Computed values

Compound; Space group; Case; Functional; V/N [A^3/atom]; experiment
orthorhombic PdInSn; Ima2; -; PBEsol; 20.1; -
MnCo; Pmma; -; HSEsol; 9.6; -
Cs4Au2PBi; Amm2; -; PBEsol; 38.0; -
WPtAg; P4/nmm; -2.4% biaxial strain in the (001) plane; r2SCAN; 15.7; -
cubic Cs₂FeCdC₆N₆; Fm3̄m; at 4 GPa; PBEsol; 17.8; -
Ba4MgZn3Ge4; I-42m; -; PBEsol; 25.9; -
TiNb3B4; Cm; -; r2SCAN; 11.2; -
orthorhombic ordered Ga₀.₂₅In₀.₇₅P; Pmn2₁; -; HSE03; 24.3; -
rhombohedral YOH; R3̄m; -; PBEsol; 12.4; -
tetragonal lead orthosilicate (Pb₂SiO₄); I4/mmm; -; HISS; 13.0; Pb2SiO4 (C2): volume = 16.01 Å³/atom (diffraction)
monoclinic Al₂In₂NP₃; Cm; -; PBE0; 19.9; -
trigonal SrMoF₆; P312; +0.8% biaxial strain in the (11-20) plane; PET-OMat-S (machine-learned potential); 17.9; -
LaBiAl2O6; Imm2; +1.5% uniaxial strain along [100]; HSE06; 11.0; -
monoclinic CdHg₅Se₂Te₄; Cm; at 3 GPa; MACE-MPA-0 (machine-learned potential); 32.5; -
Y3OsZn2; P4/mmm; -; PBEsol; 20.9; -
orthorhombic platinum monogermanide; -; -; HSE06; 16.3; volume = 16.14 Å³/atom (diffraction)